GeSi2 (P-3m1), biaxially strained by +3% in the (0001) plane, cell otherwise fixed | WC | energy relative to the unstrained structure 23.94 meV per atom | avg. in-plane stress (+ = tension) 5.725 GPa
PtAu2 (C2/m) | r²SCAN | lowest zone-centre optic mode frequency (negative when imaginary) 72.62 1/cm
TiNb2WN4 (P3m1) | r²SCAN | volume per atom 10.4 A^3/atom
Al3BP3Sb (P3m1), pressurized to 6 GPa | PBEsol (remark: without LO-TO splitting) | highest Γ-point phonon frequency 561 1/cm
BaCdO2 (P3121) | r²SCAN | lowest zone-centre optic mode frequency (negative when imaginary) 24.99 1/cm
Nb3C2 (P-3m1) | vdW-DF3-opt2 | formation energy from the elements -0.58 eV/atom
InGa5P5Sb (P3m1) | PBEsol (remark: without LO-TO splitting) | highest Γ-point phonon frequency 370 1/cm
CdMg3Se3Te (R3m) | PBEsol | Debye temperature from elastic constants 205.5 K
CsBe4P3 (P4/mmm), -1% strain applied along the [100] axis | MACE-MPA-0 (machine-learned potential) | volume per atom 16.9 A^3/atom
Na2Zn2PAs (P-6m2) | r²SCAN (remark: doubtful) | mh* (harmonic average over directions) 0.181 mₑ
InAlGe2 (P4/mmm) | HSE06 | calculated band gap 0.00 eV
Ba4ZrSnO8 (Cmmm) | PET-OMat-S (machine-learned potential) | mean κ_lat (T = 300 K) 3.297 W/m-K | lattice thermal conductivity (κxx + κyy + κzz)/3 at 300 K with one isotope per element 3.307 W/m-K
NaLuPo2 (R-3m), +2.4% strain applied along the [11-20] axis | PBEsol | volume per atom 32.4 A^3/atom
Al5P3As2 (Cm) | BEEF-vdW (remark: doubtful) | electron effective mass 0.34 mₑ
Ni3Sn (P63/mmc) | r²SCAN | 300 K lattice-scattering resistivity in the basal plane 17.22 uOhm cm | c-axis ρe-ph at 300 K 7.019 uOhm cm | EPC constant λ 0.161 | mean free path of electrons at 300 K 12.27 nm; vs measured: resistivity = 6.5 μΩ cm (single crystal, 300 K, resistivity with current along c)
Ca4Mg2Sb3As (Cm), using the Sr4Mg2Sb3As cell parameters | HSE06 | calculated min. direct gap 1.527 eV
LiNa2CuO2 (I4/mmm) | r²SCAN | calculated min. direct gap 2.369 eV
10H-SiC (P3m1), +0.5% uniaxial strain along [0001] | PBEsol (remark: without LO-TO splitting) | highest Γ-point phonon frequency 934 1/cm; vs measured: unstrained SiC (3C (zinc blende), F-43m): highest zone-centre phonon = 797.5 cm⁻¹ (292 K, FTIR reflectance)
AgBSiO4 (I-4) | MS-PBEl | calculated min. direct gap 3.238 eV
BaInO6I (P312) | PBEsol (remark: without LO-TO splitting) | highest Γ-point phonon frequency 672 1/cm
WMoTiC3 (P-6) | r²SCAN+SOC | calculated band gap 0.00 eV
VHfTaC3 (P-3m1) | HSE06 | calculated band gap 0.00 eV
Ta5Ru (Cmmm) | HISS | volume per atom 17.1 A^3/atom
AlIn4P4Sb (P1) | HSE06 | calculated band gap 1.49 eV
Ti4ZnC2S (P-6m2), using the V4ZnC2S cell parameters | HSE06 | density of states within about 0.2 eV of the Fermi energy 0.309 states/eV per atom
CsMgAuSeS (C2/m) | PBEsol | bulk modulus B0 23 GPa
Mn2FeCoNi8 (Fmmm) | MACE-MPA-0 (machine-learned potential) (remark: not the ground state) | bulk modulus B0 167 GPa
Ti6PdCu (Pm-3) | r²SCAN (remark: without LO-TO splitting) | highest Γ-point phonon frequency 297 1/cm
MgCd4O5 (I4/m), +1% biaxial strain parallel to (100) | PBEsol | density of states within about 0.2 eV of the Fermi energy 0.124 states/eV per atom | energy relative to the unstrained structure 1.553 meV per atom | avg. in-plane stress (+ = tension) 1.987 GPa
VTaNb (I4mm) | PBEsol | C13 153.4 GPa | C33 279.2 GPa | C44 31.14 GPa | orientationally averaged unscreened plasma frequency 7.162 eV | ab-plane unscreened plasma frequency 7.584 eV | unscreened plasma frequency along c 6.234 eV
scheelite-type yttrium vanadate (I41/a), +2% strain applied along the [001] axis | r²SCAN | unit cell dimension a 5.002 angstrom | length of lattice vector c 11.43 angstrom | mass density 4.736 g/cm3 | nearest-neighbor distance averaged over all atoms 1.826 angstrom | minimum first-shell distance around V 1.722 angstrom | longest center-to-vertex distance in the V coordination polyhedron 1.722 angstrom; vs measured: unstrained YVO4 (I41/a): a = 5.04, c = 11.24 Å (powder, X-ray diffraction); unstrained YVO4 (zircon, I41/amd): density = 4.25 g/cm³ (calculated from X-ray cell)
RhIn2 (I4/mcm) | optB88-vdW | density of states within about 0.4 eV of the Fermi energy 0.502 states/eV per atom